Q: What does DFT (r2SCAN) give for Ag3Fe2B (space group P-3m1)?
A: The average volume per atom is 13.8 Å^3/atom.

Q: What does r²SCAN+rVV10 give for Ba4Ti2O7(O2) (space group Pmma)?
A: The average volume per atom is 15.0 Å^3/atom.

Q: What does r²SCAN+rVV10 give for NiNbTe2 (space group Pmna)?
A: The average volume per atom is 22.8 Å^3/atom.

Q: What does DFT (r2SCAN) give for Al3Cu2Y (space group P6/mmm)?
A: The average volume per atom is 16.4 Å^3/atom.

Task: estimate the DFT (r2SCAN) result for WAs2O7 (space group P1).
Answer: average volume per atom 14.3 Å^3/atom

Q: What does revTPSS give for AlAu2Sc (space group P6_3/mmc)?
A: The average volume per atom is 18.1 Å^3/atom.

Task: estimate the r²SCAN+rVV10 result for Bi3TeS2 (space group P-3m1).
Answer: average volume per atom 30.1 Å^3/atom

Task: estimate the r²SCAN+rVV10 result for Ba6BiAlB6O18 (space group R-3).
Answer: average volume per atom 13.7 Å^3/atom

Q: What does DFT (r2SCAN) give for GaY5SiS3 (space group Cm)?
A: The average volume per atom is 22.9 Å^3/atom.

Q: What does DFT (r2SCAN) give for CuTi47Hf15Si (space group Pm)?
A: The average volume per atom is 18.3 Å^3/atom.

Q: What does r²SCAN+rVV10 give for Mg30HgZnSe32 (space group Pm-3m)?
A: The average volume per atom is 20.3 Å^3/atom.

Task: estimate the DFT (r2SCAN) result for AlNi2Si2 (space group P-3m1).
Answer: average volume per atom 12.5 Å^3/atom

Q: What does r²SCANh give for Be12Zn4PoSe15 (space group R3m)?
A: The average volume per atom is 18.9 Å^3/atom.

Task: estimate the DFT (r2SCAN) result for Al12Nb (space group R-3).
Answer: average volume per atom 16.1 Å^3/atom

Q: What does DFT (r2SCAN) give for PtK (space group Pm-3m)?
A: The average volume per atom is 24.3 Å^3/atom.

Task: estimate the DFT (r2SCAN) result for chromium disilicide (space group Cccm) (spin-paired calculation).
Answer: average volume per atom 11.6 Å^3/atom
Experiment gives CrSi2 (P6422) a volume of 12.02 Å³/atom (diffraction).

Task: estimate the DFT (r2SCAN) result for SnFe3 (space group R-3m).
Answer: average volume per atom 14.1 Å^3/atom
As measured, SnFe3 (P63/mmc) has a volume of 13.98 Å³/atom (diffraction).

Task: estimate the DFT (r2SCAN) result for ScTiNiSi2 (space group C2/m).
Answer: average volume per atom 14.9 Å^3/atom

Q: What does DFT (r2SCAN) give for Ni16Ho6Si7 (space group Fm-3m)?
A: The average volume per atom is 13.6 Å^3/atom.

Task: estimate the r²SCAN+rVV10 result for Pb4Nb3Se6 (space group P31m).
Answer: average volume per atom 25.8 Å^3/atom

Q: What does DFT (r2SCAN) give for Pt9Ni3Co2 (space group P2/m)?
A: The average volume per atom is 14.0 Å^3/atom.

Task: estimate the DFT (r2SCAN) result for KMn2Fe8GaAs4 (space group P2/m).
Answer: average volume per atom 15.6 Å^3/atom

Q: What does DFT (r2SCAN) give for ReBaSbO7 (space group R-3)?
A: The average volume per atom is 15.6 Å^3/atom.

Q: What does r²SCAN+rVV10 give for Ac4RbSb3S2 (space group R3m)?
A: The average volume per atom is 36.7 Å^3/atom.

Q: What does DFT (r2SCAN) give for Pb2Si15O32 (space group P1)?
A: The average volume per atom is 15.6 Å^3/atom.

Q: What does DFT (r2SCAN) give for Hf9C6Sb2 (space group C2/m)?
A: The average volume per atom is 16.2 Å^3/atom.

Task: estimate the DFT (r2SCAN) result for Au5MgBa3 (space group Pmmn).
Answer: average volume per atom 29.1 Å^3/atom

Task: estimate the HSE06+D3 result for La2Se3 (space group Pnma).
Answer: average volume per atom 26.7 Å^3/atom

Q: What does DFT (r2SCAN) give for PdSi9 (space group R-3m) (spin-paired calculation)?
A: The average volume per atom is 19.6 Å^3/atom.

Task: estimate the DFT (r2SCAN) result for CsRb3Ba4Zr4Nb4O24 (space group P-43m).
Answer: average volume per atom 14.2 Å^3/atom

Task: estimate the r²SCAN+rVV10 result for Cs3YF6 (space group Ia-3).
Answer: average volume per atom 25.1 Å^3/atom
Experimentally, Cs3YF6 (I4/mmm) has a volume of 23.21 Å³/atom (diffraction).

Task: estimate the DFT (r2SCAN) result for Ir8Na9O24 (space group R-3).
Answer: average volume per atom 12.4 Å^3/atom